rhombohedral KInSbH (11$\bar{2}$0) surface (R3m, No. 160), 9.1 Å thick layer by DFT-LDA => electron affinity 3.1 eV
ThPdPb (F-43m), Ir substituting for Pd, 1 in 8 by r2SCAN meta-GGA => energy of substitution 0.4 eV
triclinic Fe$_5$Pt$_4$Ni$_4$ (P$\bar{1}$, No. 2), Ga$_\text{Fe}$ defect (next to 4 Fe, 3 Ni and 5 Pt), 1 in every 10 substituted by HSE06 hybrid DFT => density of electronic states g(E) within roughly 0.4 eV on either side of the Fermi level 0.322 states/eV per atom, spin polarization near the Fermi level -26.81 %, total spin magnetic moment of the cell 38.56 Bohr magnetons, max. atomic spin moment m$_s$ 3.450 Bohr magnetons
α-Pt$_2$Si, Sb$_\text{Pt}$ defect, 12.5% Sb doping by HSE06 hybrid DFT => density of electronic states g(E) within roughly 0.4 eV on either side of the Fermi level 0.315 states/eV per atom
NbMo4 (Fmmm), (010) surface, 4.5 Å film by HSE06 hybrid DFT => computed band-gap energy 0.0 eV
monoclinic Ti$_5$ZnAl$_2$ (C2/m, No. 12), Pb$_\text{Al}$ defect, 1 in every 8 substituted by DFT-LDA (remark: doubtful: it includes the strain energy of another functional's geometry) => energy of substitution 1.0 eV
orthorhombic TlHgAsS$_3$ (Cmce, No. 64), Au$_\text{Hg}$ defect, 1 in every 4 substituted by DD-r2SCANH => computed widest band gap in the vicinity of the Fermi level 0.955 eV, computed energy of the lowest unoccupied state relative to the highest occupied state 0.000 eV
rhombohedral KBiSe$_2$ (R3m, No. 160) by mBJ => computed widest band gap in the vicinity of the Fermi level 1.720 eV, computed energy of the lowest unoccupied state relative to the highest occupied state 1.720 eV [experimental value: KBiSe2 (R-3m): band gap 1.09 eV (powder, diffuse reflectance)]
delafossite CuAlO$_2$ (R$\bar{3}$m, No. 166), Re$_\text{Cu}$ defect, 1 in every 16 substituted by r2SCAN+rVV10 => computed widest band gap in the vicinity of the Fermi level 0.696 eV, computed energy of the lowest unoccupied state relative to the highest occupied state 0.098 eV
alpha-V$_2$O$_5$ by DD-PBE0 => computed widest band gap in the vicinity of the Fermi level 3.242 eV, computed energy of the lowest unoccupied state relative to the highest occupied state 3.242 eV [experimental value: band gap 2.34 eV]
rhombohedral YTaN$_2$ (R$\bar{3}$m, No. 166), S$_\text{N}$ defect, 1 in every 14 substituted by HSE06 hybrid DFT => density of electronic states g(E) within roughly 0.4 eV on either side of the Fermi level 0.256 states/eV per atom
DyNi₂Ge₂ (I4/mmm) by DFT (PBEsol) => volume 16 Å³/atom